DFT-LDA run on bct C in I4/mmm finished: isotropic shear modulus μ (Hill approximation) = 435.0 GPa, isotropic Young's modulus in the Voigt–Reuss–Hill (VRH) scheme = 978.5 GPa, second-order elastic constant C11 = 983.6 GPa, second-order elastic constant C12 = 192.0 GPa, second-order elastic constant C13 = 75.23 GPa; vs lab value: C (diamond, Fd-3m): shear modulus = 535 GPa, Young's modulus = 1200 GPa (approximate value)
r2SCAN meta-GGA run on RbKNiF5 in Cmcm finished: max. atomic spin moment ms = 0.860 Bohr magnetons
PET-OMat-S (machine-learned potential) run on baddeleyite-type TaNO, +1.6% isotropic strain within the (010) plane finished: average volume per atom = 11.1 Å³/atom; vs lab value: unstrained TaNO (P21/c): volume = 10.66 Å³/atom (diffraction)
r2SCAN meta-GGA run on Pd6GeBi in R-3m, -1.5% isotropic strain within the (0001) plane finished: average volume per atom = 16.0 Å³/atom
SevenNet-0 (machine-learned potential) run on CdMnSSe in Cm finished: isotropic shear modulus μ (Hill approximation) = 11.75 GPa, isotropic Young's modulus in the Voigt–Reuss–Hill (VRH) scheme = 32.59 GPa, Poisson's ratio from the Hill-averaged bulk and shear moduli = 0.387, polycrystalline P-wave velocity = 3.791 km s⁻¹, polycrystalline shear wave velocity = 1.626 km s⁻¹, elastic Debye temperature θD = 184.6 K
r2SCAN meta-GGA run on WZr3Si4 in Pm finished: electronic DOS in a window of about ±0.2 eV centered on the Fermi energy = 0.466 states/eV per atom
DFT-LDA run on TiSiO4 in Cmmm finished: average volume per atom = 8.9 Å³/atom
r2SCAN meta-GGA run on TiTaNbN3 in Imm2, +3.6% isotropic strain within the (010) plane finished: average volume per atom = 10.9 Å³/atom
GGA-PBEsol run on Y2Sc2AlN5 in R-3m finished: a-axis lattice constant = 3.233 Å, c lattice constant = 39.23 Å, calculated density = 5.116 g/cm^3, avg. NN distance rNN = 2.253 Å
GGA-PBE run on Ge2Bi2Te5 in Cm, -2% isotropic strain within the (100) plane finished: energy relative to the unstrained structure = 7.292 meV/atom, average in-plane stress (tensile positive) = -1.773 GPa
PET-OMat-S (machine-learned potential) run on Ga3AlO6 in R3, +4.5% biaxial strain in the (0001) plane, other dimensions held finished: energy relative to the unstrained structure = 57.64 meV/atom, average in-plane stress (tensile positive) = 19.12 GPa
GGA-PBE run on Al3N2P in P3m1 finished: a-axis lattice constant = 3.323 Å, c lattice constant = 8.450 Å, calculated density = 2.875 g/cm^3, avg. NN distance rNN = 1.978 Å
SCAN run on MgHfO3 in P4mm (remark: doubtful) finished: hole eff. mass (directional harmonic avg.) = 1.751 m₀
GGA-PBE run on HfSiO4 in F-43m finished: bulk modulus = 107 GPa
GGA-PBEsol run on RuVSi4 in P4/mmm finished: calculated density = 5.072 g/cm^3, avg. NN distance rNN = 2.477 Å, a-axis lattice constant = 3.496 Å, c lattice constant = 7.080 Å, average distance from the V site to its 8 nearest neighbors = 2.499 Å
mBJ run on rhombohedral BiFeO3 in R3c, +1.2% biaxial strain in the (0001) plane (remark: doubtful) finished: hole eff. mass (directional harmonic avg.) = 1.634 m₀
r2SCAN meta-GGA run on MnFePt6 in P4/mmm, +1.5% isotropic strain within the (100) plane finished: total magnetic moment per atom = 1.17 Bohr magnetons per atom
HSE03 run on Ga4As3P in P-43m finished: theoretical direct gap Eg,dir = 1.538 eV; vs lab value: Ga4As3P (alloy, F-43m): band gap = 1.72 eV (film, photoluminescence)
LAK run on SiGe5P8 in Pm finished: theoretical direct gap Eg,dir = 0.352 eV
GGA-PBEsol run on Sb4Ga3AlN8 in P3m1 finished: electronic DOS in a window of about ±0.4 eV centered on the Fermi energy = 0.249 states/eV per atom
GGA-PBEsol run on Na2Pt in P6_3/mmc finished: bulk modulus = 34 GPa
HSE06 hybrid DFT run on Li2TiO3 in C2/c finished: theoretical direct gap Eg,dir = 3.983 eV
PBE+D3(BJ) run on Au2WS4 in P-42m, -3% axial strain in the [110] direction finished: average volume per atom = 23.8 Å³/atom
PBEsol+D3(BJ) run on GaTe, sheet (remark: without LO-TO splitting) finished: ω_max(Γ) = 302 1/cm